When tetragonal tungsten disilicide is calculated with PBEsol, the electronic density of states near the Fermi level (within about 0.2 eV) is 0.080 states/eV per atom. We ran r2SCAN+D3(BJ) on a nanosheet of MoSSe [Pnma] (1-layer-thick film) and found that its cleavage energy Ecl is 0.43 J/m^2. When scandium aluminate (ScAlO3) [R3c] is calculated with r2SCAN, the unit-cell edge length a is 5.068 Å and the lattice parameter c is 13.16 Å. We ran PBEsol on a (001)-oriented film of cadmium(II) oxide (CdO) (roughly 12 Å in thickness, outermost Cd sites occupied by Mg) and found that its EA is 4.39 eV. When the (100) surface of LaCoSi [P4/nmm] (4.1 Å film) is calculated with vdW-DF-C09, the highest spin moment of any atom is 0.000 μ_B. We ran PBE on MnP-type PtGe [Pnma] and found that its heat of formation is -0.48 eV atom⁻¹. Experimentally, it has a formation enthalpy of -90.79 kJ/mol (direct synthesis calorimetry). We ran PBEsol on the (10-10) facet of MgZn2-type HfAl2 (4.5 Å slab) and found that its electronic density of states near the Fermi level (within about 0.2 eV) is 0.800 states/eV per atom. We ran r2SCAN on the Cd(Bi) defect in sodium bismuth fluoride (NaBiF4) [R-3m] (site fraction 1/4) and found that its unit-cell edge length a is 4.012 Å and its ⟨d⟩ from the doped site to its 8 NNs is 2.380 Å. When Zn3O2S [Imm2] is calculated with PBE, the V/N is 14.6 A^3/atom. We ran LDA on the (11-20) facet of ordered Mg0.25Cd0.25Zn0.5O [P3m1] (8.2 Å slab) and found that its surface energy γ is 1.14 J/m^2. We ran PET-OMAD-S (machine-learned potential) on the (11-20) surface of In4NAs3 [R3m] (8.1 Å film) and found that its surface energy γ is 0.35 J/m^2. We ran LDA on bismuth trichloride (BiCl3) [Pm-3m] and found that its V/N is 38.6 A^3/atom. Measurements on BiCl3 (Pna21) find a volume of 27.58 Å³/atom (diffraction). When W substituting for Ti (site 3 of 3) in HfTi5N6 [P2/m] (20% W) is calculated with LDA, the electronic density of states near the Fermi level (within about 0.4 eV) is 0.379 states/eV per atom. When rhombohedral B4C [R-3m] is calculated with r2SCAN, the unit-cell edge length a is 5.634 Å and the lattice parameter c is 12.08 Å. In the lab, it shows a = 5.6, c = 12.07 Å. When a (10-10) film of Sc2AlN3 (about 8 Å thick ({211} on the underlying cubic axes), with Lu for the outermost Sc) is calculated with r2SCAN+rVV10, the valence band maximum below the vacuum level is 3.56 eV. We ran HSE03 on a nanosheet of α-germanium monoselenide (3-layer stack) and found that its calculated minimum direct band gap is 1.270 eV. Measurements on GeSe (Pnma) find a smallest direct gap of 1.52 eV (nanostructure, 4 layers, diffuse reflectance). We ran PBE on a sheet of HfSSe [P-3m1] (4 layers) and found that its valence band maximum below the vacuum level is 5.77 eV. When the (11-20) facet of MoRu [P-6m2] (6.9 Å slab) is calculated with PBE, the surface energy γ is 2.67 J/m^2. When Nb2VSnO8 [Imm2] is calculated with LAK, the magnetic moment per atom is 0.24 μB per atom. We ran HSE06@PBE on the neutral Cd(Te) defect (site 3 of 3) in ordered CdSe0.4Te0.6 [Cm] (cell size N_atoms = 30) and found that its calculated E_gap (HOMO-LUMO) is 0.734 eV. When the (110) surface of Cd2V2O7 [C2/m] (11.1 Å film) is calculated with PBE0, the calculated minimum direct band gap is 5.034 eV. We ran PBE on the neutral Vac(Hf) defect (site 3 of 3) in Hf5ZrN6 [P-6m2] (cell size N_atoms = 48) and found that its mean outward relaxation of the nearest neighbours around the defect is 0.099 Å and its maximum host-atom displacement is 0.103 Å. We ran PBE on the (11-20) surface of CdZn4S5 [R3m] (5.8 Å film) (remark: doubtful: it includes the strain energy of another functional's geometry) and found that its surface energy γ is 0.48 J/m^2. We ran WC on the (11-20) facet of ordered FeSe0.5Te0.5 [P-6m2] (6.0 Å slab) and found that its magnetic moment per atom is 1.17 μB per atom. We ran PBEsol on the (10-10) surface of MoGe [P6/mmm] (15.6 Å film) and found that its electronic density of states near the Fermi level (within about 0.2 eV) is 0.644 states/eV per atom. We ran PBE+rVV10L on the (10-10) surface of SiC [P63/mmc] (4.9 Å film) and found that its valence band maximum below the vacuum level is 5.84 eV. As measured, SiC (cubic, F-43m) has an ionisation energy of 7 eV (photoemission threshold). We ran r2SCAN on the As(P) defect in Pd3P [Pnma] (site fraction 1/8) and found that its electronic density of states near the Fermi level (within about 0.4 eV) is 0.352 states/eV per atom. We ran PET-OMat-S (machine-learned potential) on YRe2SiC [Cmcm] and found that its V/N is 15.7 A^3/atom. When TaWCo6 [P4/mmm] (under -3.6% of biaxial strain in the (001) plane) is calculated with PBEsol, the electronic density of states near the Fermi level (within about 0.4 eV) is 0.891 states/eV per atom. We ran r2SCAN on orthorhombic palladium monogermanide and found that its unit-cell edge length a is 5.739 Å, its cell length b is 3.588 Å and its lattice parameter c is 6.271 Å. In experiments on it, a = 5.8, b = 3.5 Å (powder, X-ray diffraction, on the paper's own axes). We ran PBE on the As(Sn) defect in NbSnS2 [P6_3/mmc] (site fraction 1/8) and found that its electronic density of states near the Fermi level (within about 0.4 eV) is 0.326 states/eV per atom. When a sheet of Fe2SSe [P4mm] (1 layer) is calculated with rev-vdW-DF2, the heat of formation is -0.38 eV atom⁻¹.